We ran hybrid DFT (HSE06) on Ba3SnO4 [P21/c] and found that its theoretical bandgap energy is 3.44 eV.

When LuCo3CuB [P6/mmm, #191] is calculated with DFT (r2SCAN) (remark: the magnetic order is undecided), the largest site-resolved magnetic moment is 1.00 μB, the net magnetization is 0.39 T, the spin polarization ratio at the Fermi energy (absolute value) is 50 % and the lowest energy among non-FM spin configurations, referenced to FM is 4 meV per magnetic atom.

We ran HSE06+MBD-FI (on r²SCAN+rVV10's structures) on Pb2Bi2Po2S3 [P-3m1, #164] (scheme: MBD-FI, parts: layers) and found that its exfoliation energy at the HSE06+MBD-FI level is 15.7 meV/Å².

When a (110) slab of TbNi2B2C [I4/mmm, #139] (no spin) is calculated with DFT (r2SCAN), the E_surf is 1.90 J/m².

We ran an optimally tuned hybrid (PBE-based, with a spin-orbit correction) on Lu2UO6 [Immm, #71] and found that its theoretical direct–fundamental bandgap difference (optimally tuned hybrid functional) is 0.10 eV.

When beta′-CuZn is calculated with DFT (r2SCAN), the B0 is 136 GPa. As measured, it has a bulk modulus of 116.2 GPa (from measured elastic constants).

We ran r²SCAN+U on Mn16O3SF24 [I-42m] and found that its E_f is -2.71 eV atom⁻¹.

When CuAl7Ru8O32 [P-1, #2] is calculated with DFT (r2SCAN), the B0 is 230 GPa.

We ran DFT (r2SCAN) on B2 HfRu [Pm-3m, #221] and found that its average volume per atom is 16.9 Å3/atom. Experiment gives it a volume of 16.77 Å³/atom (diffraction).

When a (001) slab of Ca2Mg2As2O [I4/mmm, #139] is calculated with r²SCAN+rVV10, the IP is 3.32 eV.

When RbGaO2 [Pbca, #61] is calculated with DFT (r2SCAN), the average volume per atom is 16.2 Å3/atom.

When Rb7O3F [Cmcm] is calculated with DFT (r2SCAN), the shear modulus G is 9 GPa and the Young's modulus is 24 GPa.

When Ni13Ga3Ge6 [P3_121, #152] is calculated with DFT (r2SCAN), the spin polarization of the current (negative for minority spin) is 0.00 %, the ωp,min over all directions is 1.82 eV, the max. eigenvalue of the ωp tensor is 2.51 eV, the resistivity–MFP product is 29.0 10⁻¹⁶ Ω m², the (ρλ)_min (best transport axis) is 22.7 10⁻¹⁶ Ω m² and the resistivity–mean free path product along the least favorable axis is 33.7 10⁻¹⁶ Ω m².

When LiSnTe2 [C2/c] is calculated with DFT (r2SCAN), the volumetric mass density is 5.67 g/cm^3, the energy above the lowest-energy combination of other phases is 28 meV/atom, the E_coh is 2.90 eV atom⁻¹ and the Fermi-level density of states is 0.37 per eV per atom.

We ran DFT (r2SCAN) on a (01-15) slab of LaGd2Ni9 [R-3m, #166] and found that its WF is 3.36 eV.

We ran DFT (r2SCAN) on Ag16PtTa15O48 [R-3, #148] and found that its volumetric mass density is 9.30 g/cm^3, its energy above the lowest-energy combination of other phases is 16 meV/atom and its E_coh is 5.95 eV atom⁻¹.

When a phosphorus-on-tellurium substitution in CdZn4Te4Se [Imm2, #44] is calculated with a hydrogen-like model (on r²SCAN+rVV10's band mass) (remark: a hydrogen-like estimate), the acceptor ionization energy is 0.04 eV and the trap depth of the deepest defect level, relative to the nearest band edge is 0.04 eV.

When Ti5Nb5Ge6 [Amm2] is calculated with DFT (r2SCAN), the B0 is 152 GPa.

We ran DFT (r2SCAN) on Lu2Ir3Si5 [Ibam, #72] and found that its net magnetization is 0.00 μB/atom.

When Ca6HfO8 [Fm-3m, #225] is calculated with an estimate of Ce³⁺'s light (r²SCAN+U ΔSCF and a learned potential's force constants, scaled to measurement), the estimated Eem (Ce³⁺, 5d→4f) is 2.30 eV.

We ran r²SCAN+D4 on HfSe5 [Cmcm] and found that its E_f is -0.75 eV atom⁻¹.

We ran r²SCAN, against HSE06's band edges on a phosphorus-on-sulfur substitution in sodium lanthanum sulfate [P-1, #2] and found that its trap depth of the deepest defect level, relative to the nearest band edge is 2.10 eV, its acceptor ionization energy is 2.10 eV, its classical barrier for nonradiative carrier capture is 2.33 eV and its E_peak of the acceptor emission is 3.83 eV.

We ran DFT (r2SCAN) on a (0001) slab of WNiP8 [P-31c, #163] (remark: on (0001), S next to Ni, H to P) and found that its r2SCAN E_act for H2S_ads dissociation is 0.28 eV, its r2SCAN dissociative adsorption energy of H2S (adjacent fragments) is -1.13 eV and its H2S dissociation TS energy (r2SCAN) is -0.69 eV.

When a neutral Te vacancy in Ag2ZnSnTe4 [I-4] is calculated with r²SCAN+rVV10, the M_tot(with vacancy) − M_tot(pristine) is 0.00 μB.